First-principles data

## Ca2IrPd7Al2 [Pmmm]
revTPSS results
E$_{form}$: -0.54 eV/atom

## orthorhombic W$_4$TiC$_5$ [Amm2, No. 38]
r2SCAN results
remark: the magnetic order is undecided
maximum on-site magnetic moment: 0.20 Bohr magnetons
μ_0M_s: 0.09 T
unsigned degree of spin polarisation at E$_F$: 8 %

## trigonal ZnHgMg$_{34}$Se$_{36}$ [P$\bar{3}$m1, No. 164]
r²SCAN+rVV10 results
magnetic moment: 0.00 μB/atom

## chalcopyrite GaInP$_2$
r2SCAN results
average volume per atom: 22.8 Å^3/atom

## cubic SnPb$_7$Te$_8$ [Fm$\bar{3}$m, No. 225]
HSE06 with spin-orbit coupling results
calculated VBM–CBM gap: 0.00 eV

## monoclinic CuAcTeSe [P2$_1$/c, No. 14]
r²SCAN+rVV10 results
average volume per atom: 26.5 Å^3/atom

## trigonal TaRbTeO$_6$ [P$\bar{3}$1c, No. 163]
HSE06 results
average volume per atom: 17.1 Å^3/atom

## triclinic V$_2$P$_4$S$_{13}$ [P$\bar{1}$, No. 2]
r²SCAN+rVV10 results
E$_{exf}$: 11.9 meV/Å²
exfoliation energy excluding the vdW contribution: 1.6 meV/Å²

## monoclinic In$_3$Li$_3$SiTe$_4$Se$_4$ [Pc, No. 7]
r²SCAN+rVV10 results
bulk modulus B$_0$: 26 GPa

## ZnInBr3 [Pnma]
a hybrid's calculation of manganese's light (HSE06 ΔSCF on r²SCAN+U's structure, scaled to measurement) results
Mn²⁺ emission energy: 1.89 eV

## monoclinic Ba$_2$As$_7$Br [P2$_1$/m, No. 11]
r2SCAN results
E$_{form}$: -0.86 eV/atom

## monoclinic GeAs$_2$O$_7$ [P2$_1$, No. 4]
r2SCAN results
magnetic moment: 0.00 μB/atom